Simulation summary

CdHg2ZnS4 in Cm, -1.5% uniaxial strain along [100] by evGW@r²SCAN => theoretical minimum direct band gap 1.379 eV
Mg4Te7O in R3 by DFT-PBEsol (remark: doubtful: the cell and its end members may not have kept one structure) => mixing energy relative to MgO₂ and MgTe₂ in the Pa3̄ structure 36.93 meV/atom
hexagonal LaYCu₂O₄ in P6̄m2, superlattice with 2/2 periodicity by DD-RSH-CAM => theoretical VBM–CBM gap 4.8 eV
Fe4Al3Ge in Im-3m by DFT-PBEsol => ρ 6.867 g cm⁻³, mean distance to the closest neighbouring atom 2.455 Å, a-axis lattice constant 5.670 Å, average bond length from Al to its 8 closest atoms 2.455 Å, average bond length from Ge to its 8 closest atoms 2.455 Å
Hf2SnS3Se3 in P3m1 by r²SCAN+D3(BJ) => cell volume per atom 24 A^3/atom
tetragonal LiAgGa₂Te₄ in I4̄, uniaxially strained by +3.6% along [110], zero transverse strain by DFT-PBEsol => theoretical VBM–CBM gap 0.9 eV
tetragonal ZrTiCo₂Cu₂In₂ in P4̄m2, biaxial ε_∥ = -1.6%, (110) plane by DFT-r2SCAN (remark: without LO-TO splitting) => highest optical phonon frequency at Γ 248 cm-1
Cu3O in P-31m by vdW-DF-C09 => cell volume per atom 11 A^3/atom
tetragonal NbAg₄ in I4/m, biaxial ε_∥ = -3%, (001) plane by HISS => D(E) averaged from about 0.2 eV below to about 0.2 eV above E_F 0.525 states/eV per atom, strain energy 7.453 meV/atom, ⟨σ_∥⟩ (tension positive) -3.396 GPa
tetragonal PdSe in P4₂/mmc, at 1.5 GPa by DFT (LDA) => D(E) averaged from about 0.2 eV below to about 0.2 eV above E_F 0.295 states/eV per atom, mean magnitude of the group velocity on the Fermi surface 2.772 10⁵ m/s
stannite Cu₂CdSnS₄ in I4̄2m, uniaxial [100] strain of +3.6% by DFT-PBEsol => cell volume per atom 21 A^3/atom
D022 TaAl₃, biaxially strained by +2% in the (001) plane, cell otherwise fixed by DFT-PBEsol (remark: without LO-TO splitting) => highest optical phonon frequency at Γ 330 cm-1
tetragonal Au₂ZnAsS₄ in I4̄2m by DFT-PBEsol (remark: without LO-TO splitting) => highest optical phonon frequency at Γ 287 cm-1
hexagonal PCl₃ in P6₃, at 0.5 GPa by PBEsol+D3(BJ) => theoretical VBM–CBM gap 3.2 eV
cubic Pd₂Al₃Sn in Pn3̄m by SCAN+rVV10 (remark: doubtful: it includes the strain energy of another functional's geometry) => mixing energy relative to PdAl₂ and PdSn₂ in the Fm3̄m structure 10.03 meV/atom
orthorhombic TiInSi in Cmcm by PET-OMAD-S (machine-learned potential) (remark: without LO-TO splitting) => highest optical phonon frequency at Γ 331 cm-1
orthorhombic WTiMo₂Te₈ in Pmm2, at 1 GPa by r²SCAN+rVV10 => a-axis lattice constant 3.561 Å, unit cell dimension b 13.75 Å, unit-cell parameter c 6.200 Å, ρ 7.899 g cm⁻³, mean distance to the closest neighbouring atom 2.722 Å, smallest first-neighbour distance of tungsten 2.722 Å
rhombohedral Zn₃Al₂S₅Se in R3, biaxial ε_∥ = -1%, (0001) plane by DFT-PBEsol (remark: without LO-TO splitting) => highest optical phonon frequency at Γ 433 cm-1
rhombohedral MgSc₂ZrO₆ in R3 by MGGAC => electron effective mass m* 2.00 m₀
rhombohedral Sr₂AsCl in R3̄m, biaxial ε_∥ = +2%, (0001) plane by DFT (LDA) => cell volume per atom 29 A^3/atom
Hf2PtSeS3Te2 in Cm by r²SCAN+D3(BJ) => cell volume per atom 24 A^3/atom
rhombohedral TiSiC₂ in R3m by DFT-PBEsol => static ε_r 20
rhombohedral CdPbF₆ in R3̄ by DFT-r2SCAN => softest optical mode frequency at q = 0 (negative if unstable) -44.54 cm-1, ε_∞ (isotropic average) 3.165, static refractive index n(0) averaged over directions 1.779
monoclinic CsKH₂S₂ in Pm, biaxial ε_∥ = +2%, (100) plane by DFT-r2SCAN => cell volume per atom 28 A^3/atom
monoclinic ZrTeS₄ in P2/m by optB88-vdW (remark: without LO-TO splitting) => highest optical phonon frequency at Γ 306 cm-1
monoclinic Ag₂CdSiSe₃Te in Cm by DFT-PBEsol => incompressibility 52 GPa
Sr3SSe2 in P-3m1 by DFT-r2SCAN => m_h* (harmonic average over directions) 0.530 m₀, Voigt–Reuss–Hill shear modulus 31.51 GPa, VRH Young's modulus 77.31 GPa, single-crystal elastic constant C11 86.72 GPa, single-crystal elastic constant C12 23.88 GPa
Cu3As in Pm-3m by optB88-vdW => cell volume per atom 24 A^3/atom; vs experiment: Cu3As (P-3c1): volume = 13.48 Å³/atom (diffraction)
Ca3PdAs4 in Immm by DFT (LDA) (remark: doubtful: it includes the strain energy of another functional's geometry) => formation energy per atom -0.9 eV atom⁻¹
tetragonal GaB₂N₂P in I4̄m2, at 3 GPa by DFT-PBEsol => cell volume per atom 9 A^3/atom
ZnGaAsS in R3m by DFT-HSE06 => theoretical VBM–CBM gap 1.9 eV
orthorhombic TiIrPtAu in Pmmm by DFT-HSE06 => formation energy per atom -0.6 eV atom⁻¹